{"formula": "Ni7Au2", "sg": "P-31m, no. 162", "xc": "EAM (force field)", "elastic constant C44 [GPa]": 43.28, "Poisson's ratio (Hill average)": 0.353, "longitudinal speed of sound in a polycrystal [km/s]": 4.105, "transverse speed of sound in a polycrystal [km/s]": 1.957, "elastic Debye temperature [K]": 283.6}
{"formula": "Hf4N", "sg": "Cmce", "case": "at 2.5 GPa", "xc": "MACE-MPA-0 (machine-learned potential)", "volume [Å³ per atom]": 18}
{"formula": "Y6In2CN", "sg": "P4/mmm, no. 123", "xc": "OFR2", "volume [Å³ per atom]": 23}
{"formula": "HgIrLi2", "sg": "I4/mmm, no. 139", "xc": "DFT-LDA", "density of states within about 0.2 eV of the Fermi level [states/eV per atom]": 0.336}
{"formula": "Ta4Cu", "sg": "I4/m, no. 87", "xc": "GGA-PBEsol", "lowest optical phonon at the zone centre (negative if imaginary) [cm⁻¹]": 95.17}
{"formula": "alpha-PbO2-type SnO2", "sg": "Pbcn", "case": "-2.4% uniaxial strain along [001]", "xc": "HSE", "lattice constant a [Å]": 4.786, "lattice constant b [Å]": 5.760, "lattice constant c [Å]": 5.106, "density [g/cm³]": 7.111, "mean distance to the nearest neighbour [Å]": 2.027, "shortest distance from Sn to its first shell of neighbours [Å]": 2.027, "observed": "SnO2 (Pbcn): a = 4.714, b = 5.727, c = 5.214 Å (powder, X-ray diffraction, on the paper's own axes); unstrained SnO2 (tetragonal, P42/mnm): density = 6.85 g/cm³ (298 K)"}
{"formula": "C12H9NOS2", "sg": "P21/c, no. 14", "case": "at 2 GPa", "xc": "MGGAC", "calculated band gap [eV]": 2.9}
{"formula": "NbSn2PtTe8", "sg": "P3m1, no. 156", "xc": "r²SCAN+rVV10", "density of states within about 0.4 eV of the Fermi level [states/eV per atom]": 0.513}
{"formula": "InAsF6", "sg": "R-3", "xc": "rSCAN", "calculated smallest direct gap [eV]": 4.361}
{"formula": "Ti5Sb", "sg": "Cmmm", "xc": "MACE-MPA-0 (machine-learned potential)", "remark": "doubtful: it relaxed to a cell whose proportions differ from the given one's by over 8%", "shear modulus (Hill average) [GPa]": 39.64, "Young's modulus (Hill average) [GPa]": 105.6, "Poisson's ratio (Hill average)": 0.331, "longitudinal speed of sound in a polycrystal [km/s]": 5.263, "transverse speed of sound in a polycrystal [km/s]": 2.643, "elastic Debye temperature [K]": 339.2}
{"formula": "chalcopyrite zinc tin phosphide", "sg": "I-42d, no. 122", "case": "(001) in-plane biaxial strain of -2%", "xc": "B3LYP", "onset of strong absorption (10 per μm) [eV]": 2.784, "reflectance at 589 nm [%]": 30.48, "refractive index at 589 nm": 3.460, "extinction coefficient at 589 nm": 0.125, "refractive index at 193 nm": 2.035, "extinction coefficient at 193 nm": 2.943}
{"formula": "SnTaVS6", "sg": "P-31m", "xc": "r²SCAN+D3(BJ)", "remark": "not the ground state; doubtful", "energy of formation [eV per atom]": -0.9}
{"formula": "Na2AgTl3S6", "sg": "C2/m, no. 12", "case": "(001) in-plane biaxial strain of +1.5%", "xc": "GGA-PBEsol", "volume [Å³ per atom]": 22}
{"formula": "Sr4PdAu3", "sg": "Pmm2", "case": "+1.5% uniaxial strain along [001]", "xc": "MACE-MPA-0 (machine-learned potential)", "energy relative to the unstrained cell [meV/atom]": 0.838, "uniaxial stress, positive in tension [GPa]": 0.595}
{"formula": "La2Li3AlGe4", "sg": "P-4m2, no. 115", "case": "same cell size and shape as La2Li3AlSn4", "xc": "GGA-PBEsol", "density of states within about 0.2 eV of the Fermi level [states/eV per atom]": 0.158}
{"formula": "GeH3BCl5AsSi", "sg": "P21/m, no. 11", "case": "at 1 GPa", "xc": "rVV10", "mean electron mass [electron masses]": 1.05}
{"formula": "ScCa2TaO6", "sg": "Fm-3m, no. 225", "xc": "r²SCAN", "volume [Å³ per atom]": 13}
{"formula": "Pb4S2SeTe", "sg": "R-3m, no. 166", "case": "R-3m ordering, 20% unlike pairs", "xc": "GGA-PBEsol", "remark": "doubtful: the gap is so narrow that the bands may be inverted", "mean electron mass [electron masses]": 0.12}
{"formula": "Cd4ZnHgSe5Te", "sg": "Cm, no. 8", "case": "under uniaxial strain of -1.5% in the [001] direction", "xc": "GGA-PBEsol", "remark": "doubtful: the gap is so narrow that the bands may be crossed or inverted", "calculated band gap [eV]": 0.1}
{"formula": "SrMgPd2Cd", "sg": "I-4m2, no. 119", "xc": "TM", "volume [Å³ per atom]": 22}
{"formula": "Mg2GeS4", "sg": "P-3m1, no. 164", "case": "same cell size and shape as Mg2SiS4", "xc": "TASK", "remark": "doubtful", "mean electron mass [electron masses]": 0.40}
{"formula": "InGa4P2Sb3", "sg": "Imm2", "xc": "PET-MAD-S 1.6 (machine-learned potential)", "bulk modulus [GPa]": 54}
{"formula": "higher manganese silicide Mn4Si7", "case": "+1.6% [001] uniaxial strain, lateral dimensions fixed", "xc": "HISS", "calculated band gap [eV]": 1.4, "observed": "unstrained Mn4Si7 (P-4c2): band gap = 0.6 eV (from intrinsic conduction above 500 C, compositions MnSi1.73 to MnSi1.75)"}
{"formula": "K4HF3", "sg": "Pm-3m, no. 221", "xc": "B1WC", "calculated smallest direct gap [eV]": 6.057}
{"formula": "1T-titanium diselenide", "sg": "P-3m1, no. 164", "xc": "DFT-LDA", "volume [Å³ per atom]": 20, "observed": "volume = 21.60 Å³/atom (diffraction)"}
{"formula": "LiLuCl4", "sg": "I41/a, no. 88", "case": "(100) in-plane biaxial strain of -1.2%", "xc": "MACE-MPA-0 (machine-learned potential)", "energy relative to the unstrained cell [meV/atom]": 1.946, "mean in-plane stress, positive in tension [GPa]": -0.999}
{"formula": "rutile VO2", "sg": "P42/mnm", "xc": "PBEsol+DMFT", "largest lasting moment of a d shell in the paramagnet [μB]": 0.651, "largest instantaneous moment of a d shell [μB]": 1.573, "mass enhancement of the quasiparticles": 2.026}
{"formula": "MgTaPtAu", "sg": "P4mm, no. 99", "xc": "r²SCAN", "volume [Å³ per atom]": 17}
{"formula": "Pd2S3", "sg": "R-3m, no. 166", "case": "at 4.5 GPa", "xc": "rev-vdW-DF2", "volume [Å³ per atom]": 16}
{"formula": "B4P3Sb", "sg": "Amm2, no. 38", "xc": "HSE", "calculated band gap [eV]": 1.1}
{"formula": "Sc2Ni6B", "sg": "Fm-3m, no. 225", "case": "under uniaxial strain of +1.6% in the [110] direction", "xc": "GGA-PBEsol", "volume [Å³ per atom]": 12}
{"formula": "ZrMn6GaSn5", "sg": "P-6m2", "xc": "SevenNet-l3i5 (machine-learned potential)", "shear modulus (Hill average) [GPa]": 52.92, "Young's modulus (Hill average) [GPa]": 136.4, "elastic constant C11 [GPa]": 188.6, "elastic constant C12 [GPa]": 76.47, "elastic constant C13 [GPa]": 54.23, "elastic constant C33 [GPa]": 219.2}